DFT results

We ran r2SCAN+rVV10 on K₂Ni(NO₃)₄ [Cc] (remark: the magnetic order is undecided) and found that its maximum local magnetic moment is 1.65 Bohr magnetons, its magnetization is 0.00 T and its energy gain of the FM state over the most stable alternative spin configuration is 0.0 meV per magnetic atom.
When the PtTi₃N₂(10-10) surface [P6₃/mmc] is calculated with r2SCAN (remark: on (10−10), O next to Ti, H to Pt and Ti), the ΔE‡_diss(H₂O*, r²SCAN) is 0.18 eV, the final-state energy for H₂O dissociation onto adjacent sites (r2SCAN) is -2.21 eV and the transition-state (TS) energy for H₂O splitting at the r2SCAN level is -0.697 eV.
When KPd5As3 [Cmcm] is calculated with r2SCAN, the ΔHf is -0.48 eV atom⁻¹.
We ran r2SCAN, with faces that a learned potential relaxed and DFT didn't on AlCr₂O₆ [P321] (face: (0 0 1)) and found that its energy of formation of a 5 nm nanocrystal based on surface slabs optimised with an ML potential instead of DFT is -2.235 eV atom⁻¹.
We ran r2SCAN on LaPt₂Al [Pnma] and found that its elastic shear modulus is 24 GPa and its modulus of elasticity in tension is 67 GPa.
When Th₂Au [I4/mcm] is calculated with r2SCAN+rVV10, the density is 13.31 g/cm3, the energy relative to the most stable decomposition products is -13 meV per atom, the cohesive energy (E_coh) is 5.95 eV atom⁻¹ and the DOS(EF) is 1.13 per eV per atom.
We ran r2SCAN on the LaZn₂Al₂(100) surface [I4/mmm] and found that its WF is 3.94 eV.
We ran r2SCAN on the CaZn₇O₈(21-30) surface [P3m1] and found that its surface energy is 0.99 J m-2.
We ran r2SCAN on Ca₃Mo₂O₇ [Cmc2₁] and found that its ΔHf is -2.70 eV atom⁻¹.
When LaAg₈Te₆ [R-3] is calculated with r2SCAN+rVV10, the compression modulus is 33 GPa.
When the (010) surface of TiB [Cmcm] is calculated with r2SCAN+rVV10, the surface energy is 2.32 J m-2.
When Ti₃Cr₂Ge₃ [P6₃/mcm] is calculated with r2SCAN+rVV10, the maximum local magnetic moment is 2.50 Bohr magnetons, the magnetization is 0.00 T, the unsigned degree of spin polarisation at EF is 0.00 % and the energy gain of the FM state over the most stable alternative spin configuration is -212 meV per magnetic atom.
When Y₂MgRh₂ [Immm] is calculated with r2SCAN, the compression modulus is 97 GPa.
When the (101) surface of InAl2N3 [Cm] is calculated with r2SCAN+rVV10 (remark: from the mean of two faces 1.4 eV apart), the semilocal ionization energy is 5.47 eV and the semilocal electron affinity χ = E_vac − EC is 3.35 eV.
When TlAlSiO₄ [P2₁/c] is calculated with r2SCAN+rVV10, the cell volume per atom is 14.7 Å^3/atom. In experiments on TlAlSiO4 (P21/c), the volume is 15.04 Å³/atom (diffraction).
We ran HSE06 on ZnSb₂ [P4₃2₁2] and found that its cell volume per atom is 31.5 Å^3/atom.